Computed values

| Formula | Space group | experimental value | Method | Remark | Result |
|---|---|---|---|---|---|
| LaCoO3 | #160 | LaCoO3 (Pm-3m): volume 11.15 Å³/atom (diffraction) | r2SCAN+U | - | volume 14.2 Å³/atom |
| ZnWMoO7 | #4 | - | DFT-r2SCAN | - | volume 12.3 Å³/atom |
| Hf3InC | #221 | - | DFT-r2SCAN | - | total magnetic moment per atom 0.00 μ_B/atom |
| Cd(NH2)I | #51 | - | optB86b-vdW | - | density ρ 4.58 g cm⁻³; energy above the convex hull of competing phases -13 meV per atom |
| LiMn4CrO6 | C2 | - | r2SCAN+U | - | formation enthalpy -2.08 eV per atom |
| Pb2Tm2Te3S2 | #166 | - | DFT-HSE06 | 4f levels left out | computed band gap Eg 1.66 eV |
| RbTaB2O6 | #31 | - | DFT-PBE | - | volume 14.6 Å³/atom |
| NiSBr | #59 | - | r2SCAN+rVV10 | - | formation enthalpy -0.44 eV per atom |
| Al2O3 | Cmc21 | Al2O3 (R-3c): volume 8.47 Å³/atom (diffraction) | DFT-r2SCAN | - | volume 13.1 Å³/atom |
| V2NiBeC2 | P-4m2 | - | r2SCAN+rVV10 | - | density ρ 6.44 g cm⁻³; energy above the convex hull of competing phases 250 meV per atom; cohesion energy 6.00 eV per atom; total density of states (TDOS) at EF 0.24 per eV per atom |
| Li2MnSnS4 | #7 | density 2.981 g/cm³ (β, monoclinic, calculated from X-ray cell) | DFT-r2SCAN | - | density ρ 2.96 g cm⁻³; energy above the convex hull of competing phases -15 meV per atom; cohesion energy 3.77 eV per atom |
| K4SrU3O12 | #229 | volume 16.23 Å³/atom (diffraction) | DFT-r2SCAN | - | volume 16.5 Å³/atom |
| La3NiO6 | #12 | - | r2SCAN+U | - | computed band gap Eg 1.66 eV |
| HfPd | Pnma | HfPd (Cmcm): formation enthalpy -0.6986 eV/atom (high-temperature mixing calorimetry at 1400 K) | DFT-r2SCAN | - | formation enthalpy -0.67 eV per atom |
| AlCrF5 | C2/m | - | r2SCAN+U | - | density ρ 3.13 g cm⁻³ |
| MgB4 | #62 | formation enthalpy -73.67 kJ/mol, or -0.1527 eV/atom (calorimetry) | DFT-PBE | - | formation enthalpy -0.14 eV per atom |